Calculated properties

## BaPbSn2O6 (Cm)
MACE-MPA-0+D3(BJ) (machine-learned potential) results
V/N: 14.2 Å^3/atom

## wurtzite GaN (P63mc), +1.5% biaxial strain in the (11-20) plane
PBE results
V/N: 12.0 Å^3/atom
measured: unstrained GaN (P63mc): volume = 11.52 Å³/atom (diffraction)

## Sn₃SSeTe (I4mm)
PBE results
V/N: 29.2 Å^3/atom

## TiV4Si3 (I4/mcm)
r2SCAN results
V/N: 13.2 Å^3/atom

## W₄MoCAs₄ (P3m1), -2.25% biaxial strain in the (11-20) plane
r2SCAN results
V/N: 14.6 Å^3/atom

## Co₂AgAl (Fm-3m)
PBE results
V/N: 13.2 Å^3/atom

## LiLu4AlSe8 (F-43m), -1.2% biaxial strain in the (110) plane
PET-MAD-S 1.6 (machine-learned potential) results
V/N: 25.3 Å^3/atom

## CdZnS₂ (Cm)
PET-OMat-S (machine-learned potential) results
V/N: 23.0 Å^3/atom

## TaWO₄ (I-4m2)
vdW-DF-C09 results
V/N: 11.1 Å^3/atom

## AlN (P63/mmc), +1.5% uniaxial strain along [11-20]
revTPSS results
V/N: 8.6 Å^3/atom
measured: unstrained AlN (P63mc): volume = 10.43 Å³/atom (diffraction)

## MgCd₅O₆ (P3m1)
PBE results
V/N: 16.1 Å^3/atom

## cubic perovskite strontium zirconium oxide
r2SCAN results
V/N: 14.3 Å^3/atom
measured: SrZrO3 (Pnma): volume = 13.79 Å³/atom (diffraction)

## La₂YLuO₆ (P3m1), -0.75% biaxial strain in the (0001) plane
PBEsol results
V/N: 14.3 Å^3/atom

## TiSO5 (Pnma), -1.6% biaxial strain in the (100) plane
PET-OMAD-S (machine-learned potential) results
V/N: 13.4 Å^3/atom
measured: unstrained TiSO5 (Pnma): volume = 12.95 Å³/atom (298 K, diffraction)

## Ge₃C (C2/m)
SevenNet-0 (machine-learned potential) results
V/N: 17.4 Å^3/atom

## SiGe (Cm)
PET-MAD-S 1.6 (machine-learned potential) results
V/N: 21.4 Å^3/atom

## K₂PbBrF₆ (Fm-3m)
r2SCAN results
V/N: 22.5 Å^3/atom

## InAlGe (P63/mmc), at 4 GPa
PBEsol results
V/N: 19.3 Å^3/atom

## antiperovskite Sc₃InC
PET-OMat-S (machine-learned potential) results
V/N: 18.9 Å^3/atom

## CSi3 (R-3m)
MACE-MPA-0 (machine-learned potential) results
V/N: 15.0 Å^3/atom

## full-Heusler VFe₂Al
MACE-MPA-0 (machine-learned potential) results
V/N: 11.7 Å^3/atom

## ScGaY₂N₄ (P-42m)
PET-OMat-S (machine-learned potential) results
V/N: 15.7 Å^3/atom

## Li₈HfO₆ (R-3), +1.2% biaxial strain in the (11-20) plane
PET-OMAD-S+D3(BJ) (machine-learned potential) results
V/N: 8.5 Å^3/atom

## SnSi3O8 (C2)
rigid-ion Morse (force field) results
V/N: 14.8 Å^3/atom

## ZrS3 (P21/m)
r2SCAN+D3(BJ) results
V/N: 20.8 Å^3/atom

## cadmium germanium diarsenide (Amm2), +2% biaxial strain in the (001) plane
SevenNet-0 (machine-learned potential) results
V/N: 27.0 Å^3/atom

## Bi₄AsO₄Br (C2/m), -1% biaxial strain in the (001) plane
SevenNet-l3i5 (machine-learned potential) results
V/N: 20.1 Å^3/atom

## BaSrZr₂O₆ (P4/mmm), +2.4% uniaxial strain along [001]
PBE results
V/N: 15.0 Å^3/atom

## FeB-type titanium monosilicide (Pnma), -0.5% uniaxial strain along [010]
PBEsol results
V/N: 14.5 Å^3/atom

## In₃AlGa₂N₆ (P31m)
PET-OMAD-S (machine-learned potential) results
V/N: 13.3 Å^3/atom

## Hf₂Zr₅N₇ (R-3m), -2.25% biaxial strain in the (0001) plane
PBE results
V/N: 11.7 Å^3/atom

## Ti5Si3 (I4/mcm)
PBE results
V/N: 15.5 Å^3/atom
measured: Ti5Si3 (P63/mcm): volume = 15.57 Å³/atom (diffraction)